hexagonal ordered W0.5Mo0.5S2 [P-6m2] (biaxially strained by +2.4% in the (0001) plane, cell otherwise fixed) was studied in PBEsol+SOC, where its calculated energy band gap equals 0.51 eV. In experiments on unstrained W0.5Mo0.5S2 (alloy, P63/mmc), the band gap is 1.4 eV (photoluminescence at ambient conditions).